KHSiO3 (Cmce): theory against experiment

### Volume
| source | value | notes |
|---|---|---|
| lab | 13.10 Å³/atom | diffraction |
| r2SCAN+rVV10 | 12.73 Å³/atom | calculated |
| r2SCAN meta-GGA | 12.98 Å³/atom | calculated |